[DFT (PBE)] RbHg2 (space group Imma): average DOS within approximately ±0.2 eV of the Fermi level = 0.575 states/eV per atom
[DFT (PBE)] NbWSi4(010) surface (space group P21/m), slab thickness = 4.6 Å: average DOS within approximately ±0.2 eV of the Fermi level = 0.769 states/eV per atom
[DFT (PBEsol)] NiSi, film with its surfaces parallel to the (001) planes, t ≈ 11 Å, outermost Ni atoms replaced with Pd: average DOS within approximately ±0.2 eV of the Fermi level = 0.334 states/eV per atom
[DFT (PBEsol)] B1 HfN(001) surface, slab thickness = 6.7 Å: average DOS within approximately ±0.2 eV of the Fermi level = 0.315 states/eV per atom
[DFT (r2SCAN)] Ta4NbC5 (space group C2/m), (100) surface, 9.1 Å film: average DOS within approximately ±0.2 eV of the Fermi level = 0.257 states/eV per atom
[DFT (r2SCAN)] TaWMo(010) surface (space group Amm2), slab thickness = 6.8 Å (remark: doubtful): average DOS within approximately ±0.2 eV of the Fermi level = 0.909 states/eV per atom
[PBE+D3(BJ)] gray antimony (Sb), (10-11) face, slab thickness = 14.4 Å: average DOS within approximately ±0.2 eV of the Fermi level = 0.136 states/eV per atom
[DFT (PBE)] InSn (space group C2/m): average DOS within approximately ±0.2 eV of the Fermi level = 0.458 states/eV per atom, average Fermi velocity = 13.22 10⁵ m/s
[DFT (LDA)] CuSnO2 (space group P4mm): average DOS within approximately ±0.2 eV of the Fermi level = 0.443 states/eV per atom
[AM05] ordered PtGe0.5Si0.5, film with its surfaces parallel to the (001) planes, thickness t ≈ 7 Å (ordered-cell indices), Pb substitution at the outermost Ge sites: average DOS within approximately ±0.2 eV of the Fermi level = 0.382 states/eV per atom
[DFT (PBE)] Ni: average DOS within approximately ±0.2 eV of the Fermi level = 1.660 states/eV per atom, average Fermi velocity = 2.860 10⁵ m/s, spin polarization ratio near the Fermi energy = -79.17 %, largest local magnetic moment (spin contribution) = 0.717 μ_B [expt.: ordered moment = 0.6 μB (for Ni, reduced to saturation at 0 K)]
[DFT (LDA)] FeCo2Ni(110) surface (space group P4/mmm), slab thickness = 6.9 Å: average DOS within approximately ±0.2 eV of the Fermi level = 1.317 states/eV per atom, spin polarization ratio near the Fermi energy = -62.71 %, largest local magnetic moment (spin contribution) = 2.918 μ_B
[DFT (PBE)] ordered TaAs0.5P0.5(010) surface (space group Imm2), slab thickness = 5.1 Å: average DOS within approximately ±0.2 eV of the Fermi level = 0.824 states/eV per atom
[DFT (PBEsol)] TaSi2(001) surface (space group I4/mmm), slab thickness = 12.2 Å: average DOS within approximately ±0.2 eV of the Fermi level = 0.328 states/eV per atom
[DFT (PBE)] D022 TaAl3(100) surface (space group I4/mmm), slab thickness = 3.9 Å: average DOS within approximately ±0.2 eV of the Fermi level = 1.017 states/eV per atom
[DFT (PBE)] Ti, film with its surfaces parallel to the (0001) planes, t ≈ 9 Å, outermost Ti atoms replaced with Nb: average DOS within approximately ±0.2 eV of the Fermi level = 1.894 states/eV per atom
[DFT (PBEsol)] C54 TiSi2 (space group Fddd), (001) surface, 4.2 Å film: average DOS within approximately ±0.2 eV of the Fermi level = 0.775 states/eV per atom
[SCAN] ordered W0.5Mo0.5Si2, film with its surfaces parallel to the (010) planes, approximately 8 Å in thickness, {001}-oriented with respect to the parent tetragonal axes (remark: doubtful): average DOS within approximately ±0.2 eV of the Fermi level = 0.331 states/eV per atom
[DFT (PBEsol)] WC-type MoN (space group P-6m2), (11-20) surface, 8.5 Å film: average DOS within approximately ±0.2 eV of the Fermi level = 0.608 states/eV per atom
[DFT (PBEsol)] VMoN2 (space group P-3m1): average DOS within approximately ±0.2 eV of the Fermi level = 0.465 states/eV per atom, average Fermi velocity = 5.025 10⁵ m/s
[r2SCAN+rVV10] PdTe2 (space group P-3m1), (10-10) surface, 7.0 Å film: average DOS within approximately ±0.2 eV of the Fermi level = 0.223 states/eV per atom
[PBE+D3] CsCl-type LiPb(110) surface, slab thickness = 14.9 Å: average DOS within approximately ±0.2 eV of the Fermi level = 0.424 states/eV per atom
[r2SCAN+D3(BJ)] Ag3O4(010) surface (space group P21/c), slab thickness = 9.2 Å: average DOS within approximately ±0.2 eV of the Fermi level = 0.578 states/eV per atom
[DFT (PBE)] Heusler TiRu2Al(110) surface (space group Fm-3m), slab thickness = 12.8 Å: average DOS within approximately ±0.2 eV of the Fermi level = 0.706 states/eV per atom
[DFT (PBE)] CoNiCu(11-20) surface (space group P3m1), slab thickness = 5.0 Å: average DOS within approximately ±0.2 eV of the Fermi level = 1.188 states/eV per atom, spin polarization ratio near the Fermi energy = -69.97 %, largest local magnetic moment (spin contribution) = 1.880 μ_B
[DFT (PBEsol)] HfCoNiSi2(010) surface (space group C2/m), slab thickness = 3.7 Å: average DOS within approximately ±0.2 eV of the Fermi level = 0.598 states/eV per atom
[DFT (r2SCAN)] Co2NiSi6(10-10) surface (space group P-3m1), slab thickness = 13.2 Å: average DOS within approximately ±0.2 eV of the Fermi level = 0.351 states/eV per atom
[DFT (LDA)] HfGa (space group P-6m2), (11-20) surface, 7.8 Å film: average DOS within approximately ±0.2 eV of the Fermi level = 0.892 states/eV per atom
[DFT (PBEsol)] V2MnFe(110) surface (space group P4/mmm), slab thickness = 6.0 Å (remark: doubtful): average DOS within approximately ±0.2 eV of the Fermi level = 0.979 states/eV per atom, spin polarization ratio near the Fermi energy = -30.28 %, largest local magnetic moment (spin contribution) = 1.147 μ_B
[DFT (PBEsol)] CrAs (space group Pnma): average DOS within approximately ±0.2 eV of the Fermi level = 0.719 states/eV per atom, spin polarization ratio near the Fermi energy = 10.59 %, largest local magnetic moment (spin contribution) = 2.259 μ_B [expt.: ordered moment = 1.7 μB (MnP type, for Cr, double-helical magnetic order)]
[DFT (PBE)] Ni3Sb(100) surface (space group Pmmn), slab thickness = 8.6 Å: average DOS within approximately ±0.2 eV of the Fermi level = 0.993 states/eV per atom
[DFT (PBEsol)] CuTiGe(100) surface (space group Cmcm), slab thickness = 3.8 Å: average DOS within approximately ±0.2 eV of the Fermi level = 0.715 states/eV per atom